First-principles data

At the SOGGA level, the (001) surface of CsHg2InSe4 [I222] (13.8 Å film) shows an ionization potential (IP) of 5.64 eV.

According to r²SCAN+SOC, a (112̄0)-oriented YLi₃As₂ surface [P3̄m1, trigonal] (t_film = 12.6 Å) has an ionization potential (IP) of 3.92 eV.

At the DFT-PBEsol level, a (1 1 0)-oriented PbAg₂Br₄ surface [C2/m, monoclinic] (t_film = 12.7 Å) shows an ionization potential (IP) of 6.13 eV.

According to hybrid DFT (HSE06), a (0 0 1)-oriented HgK₂Te₂ surface [C2/m, monoclinic] (t_film = 8.4 Å) has an ionization potential (IP) of 4.52 eV.

According to DFT (r2SCAN), a (112̄0)-oriented AlGeO₃ surface [P3̄1m, trigonal] (t_film = 9.7 Å) has an ionization potential (IP) of 7.77 eV.

According to DFT (r2SCAN), the (111) surface of Tl2PtCl6 [Fm-3m] (5.6 Å film) has an ionization potential (IP) of 7.00 eV.

At the hybrid DFT (HSE06) level, a (1 0 0)-oriented CuScSSe surface [C2/m, monoclinic] (t_film = 18.6 Å) shows an ionization potential (IP) of 5.22 eV.

According to HISS, a (112̄0)-oriented Y₂SSeH₂ surface [P3̄m1, trigonal] (t_film = 7.5 Å) has an ionization potential (IP) of 6.01 eV.

According to DFT-PBEsol, a (112̄0)-oriented Pb₄SSe₂Te surface [R3m, rhombohedral] (t_film = 6.5 Å) has an ionization potential (IP) of 4.56 eV.

At the r²SCAN+D4 level, the (100) surface of Na4LiI5 [Immm] (6.7 Å film) shows an ionization potential (IP) of 5.68 eV.

According to r²SCAN+rVV10, the (11-20) surface of FrPbCO3F [P-6m2] (10.8 Å film) has an ionization potential (IP) of 5.59 eV.

According to HISS, a two-dimensional (2D) nanosheet of In₂SSe₂ [C2/m, monoclinic] (1 monolayer) has an ionization potential (IP) of 7.07 eV.

According to DFT (r2SCAN), a two-dimensional (2D) nanosheet of MoWSeTe₃ (remark: doubtful) has an ionization potential (IP) of 5.19 eV.

At the DFT (LDA) level, a (1 0 0)-oriented ordered Sr₀.₂Ca₀.₈S surface [C2/m, monoclinic] (t_film = 11.6 Å) shows an ionization potential (IP) of 4.72 eV.

At the DFT (r2SCAN) level, a (1 0 0)-oriented Pb₅S₃SeTe surface [Imm2, orthorhombic] (t_film = 4.3 Å) shows an ionization potential (IP) of 4.37 eV.

At the DFT-PBEsol level, a two-dimensional (2D) nanosheet of CoSb₂O₃Br₂ (remark: not the ground state) shows an ionization potential (IP) of 4.92 eV.

According to PBEsol+D3, the (11-20) surface of CdAlAsSe [R3m] (8.2 Å film) has an ionization potential (IP) of 5.51 eV.

At the optPBE-vdW level, a (1 1 0)-oriented La₂OSe₂ surface [Cmc2₁, orthorhombic] (t_film = 8.0 Å) shows an ionization potential (IP) of 5.20 eV.

At the hybrid DFT (HSE06) level, a (001)-cut slab of PbF₃ (t ≈ 9 Å, outermost F atoms replaced with Cl) shows an ionization potential (IP) of 8.51 eV.

At the HISS level, a (1 0 0)-oriented MgCaSb surface [I4/mmm, tetragonal] (t_film = 4.4 Å) shows an ionization potential (IP) of 3.64 eV.

At the hybrid DFT (HSE06) level, a (112̄0)-oriented In₄N₃As surface [P3m1, trigonal] (t_film = 7.3 Å) shows an ionization potential (IP) of 5.12 eV.

At the DFT-PBEsol level, a (112̄0)-oriented HgP₂ surface [P6₃/mmc, hexagonal] (t_film = 4.9 Å) shows an ionization potential (IP) of 4.83 eV.

According to DFT-PBEsol, the (100) surface of BaCuSeF [P4/nmm] (6.2 Å film) has an ionization potential (IP) of 3.12 eV. Experiment gives BaCuSeF (P4/nmm) an ionisation energy of 5.17 eV (film, XPS/UPS).

At the rev-vdW-DF2 level, a two-dimensional (2D) nanosheet of Mo₂WSe₃Te₃ [Cm, monoclinic] (1 monolayer) (remark: doubtful) shows an ionization potential (IP) of 5.07 eV.